DFT results

formula & symmetry & method & shear modulus [GPa] & Young's modulus [GPa] & experiment \\
\hline
cubic NiO & #225 & r2SCAN+U & 106 & 273 & shear modulus = 90.77 GPa (single crystal, 298 K), Young's modulus = 220 GPa (298 K, fully dense) \\
trigonal ZrNb3Mn6Si2 & #156 & r²SCAN & 106 & 249 & - \\
hexagonal CoBe2 & #191 & r²SCAN & 135 & 318 & - \\
Hf2Mn3Fe & R-3m & r²SCAN & 77 & 186 & - \\